Computed values

DFT-LDA predicts that WCo3 (Pm-3n) has a near-Fermi-level density of states (DOS, window half-width ≈ 0.2 eV) of 1.240 states/eV per atom, an electron spin polarization in an energy window around EF of -73.31 % and a largest local spin magnetic moment μ_spin of 0.901 μB. GGA-PBEsol gives MnCo (R-3m) (remark: not the ground state; doubtful) a near-Fermi-level density of states (DOS, window half-width ≈ 0.2 eV) of 1.695 states/eV per atom, an average Fermi velocity of 3.127 10⁵ m/s and a ΔE relative to the CsCl-type structure of 18.79 meV/atom. OFR2 gives Ti7Mn2 (C2/m) (+0.8% biaxial strain in the (001) plane) a near-Fermi-level density of states (DOS, window half-width ≈ 0.2 eV) of 0.971 states/eV per atom, an elastic strain energy of 1.661 meV/atom and an average in-plane stress (σxx + σyy)/2 (tensile > 0) of 2.119 GPa. optB88-vdW gives TiSi3NbC5 (P3m1) (-0.5% uniaxial strain along [0001]) a near-Fermi-level density of states (DOS, window half-width ≈ 0.2 eV) of 0.317 states/eV per atom. DFT-LDA predicts that VNb2S3Se3 (P3m1) (on the lattice of TaNb2S3Se3) has a near-Fermi-level density of states (DOS, window half-width ≈ 0.2 eV) of 0.666 states/eV per atom, an electron spin polarization in an energy window around EF of 5.59 % and a largest local spin magnetic moment μ_spin of 0.818 μB. HSE06 hybrid DFT predicts that In2Te (Fmm2) (+5.4% shear strain between [100] and [010]) has a near-Fermi-level density of states (DOS, window half-width ≈ 0.2 eV) of 0.243 states/eV per atom and an average Fermi velocity of 7.932 10⁵ m/s. r2SCAN meta-GGA predicts that NiAg2CuO4 (P2/m) (+1% biaxial strain in the (001) plane) (remark: doubtful) has a near-Fermi-level density of states (DOS, window half-width ≈ 0.2 eV) of 0.290 states/eV per atom, an electron spin polarization in an energy window around EF of 5.88 % and an elastic strain energy of 1.717 meV/atom. SCAN+rVV10 gives Tl2PBi (I-42d) a near-Fermi-level density of states (DOS, window half-width ≈ 0.2 eV) of 0.122 states/eV per atom. GGA-PBEsol predicts that Mn3Ge (Pm-3m) (+1.5% uniaxial strain along [001]) has a near-Fermi-level density of states (DOS, window half-width ≈ 0.2 eV) of 1.122 states/eV per atom, an average Fermi velocity of 1.877 10⁵ m/s, an electron spin polarization in an energy window around EF of 60.50 %, a largest local spin magnetic moment μ_spin of 1.691 μB, a spin-orbit-induced magnetic anisotropy energy (positive for an easy axis) of -0.029 meV/atom and a MCA energy density (+ easy axis, − easy plane) of -0.403 MJ/m³. As measured, Mn3Ge (P63/mmc) has an ordered moment of 2.5 μB (for Mn, roughly, at 100 K, by neutron diffraction, on a powder). As measured, unstrained Mn3Ge (D0_22, I4/mmm) has a magnetic anisotropy constant of 0.91 MJ/m³ (298 K). DFT-LDA gives Ru3Cu2Al5 (P2/m) a near-Fermi-level density of states (DOS, window half-width ≈ 0.2 eV) of 0.277 states/eV per atom. DFT-LDA gives AgCu8 (C2/m) (remark: doubtful) a near-Fermi-level density of states (DOS, window half-width ≈ 0.2 eV) of 0.302 states/eV per atom. DFT-LDA predicts that Ba3Ga2Ge2 (Immm) (-2.4% biaxial strain in the (001) plane) has a near-Fermi-level density of states (DOS, window half-width ≈ 0.2 eV) of 0.427 states/eV per atom. r2SCAN meta-GGA gives BaVMnP2 (I-4m2) (-2.25% biaxial strain in the (001) plane) (remark: doubtful) a near-Fermi-level density of states (DOS, window half-width ≈ 0.2 eV) of 0.383 states/eV per atom, an electron spin polarization in an energy window around EF of -31.34 % and a largest local spin magnetic moment μ_spin of 2.899 μB. HSE06 hybrid DFT predicts that CdMoN2 (P63mc) has a near-Fermi-level density of states (DOS, window half-width ≈ 0.2 eV) of 0.093 states/eV per atom. LDA (VWN) predicts that CoCu2Al3 (P-3m1) (on the lattice of PtCu2Al3) has a near-Fermi-level density of states (DOS, window half-width ≈ 0.2 eV) of 0.316 states/eV per atom. HSE06 hybrid DFT gives Al4N2AsSb (Pmm2) (-2% biaxial strain in the (100) plane) a near-Fermi-level density of states (DOS, window half-width ≈ 0.2 eV) of 0.170 states/eV per atom.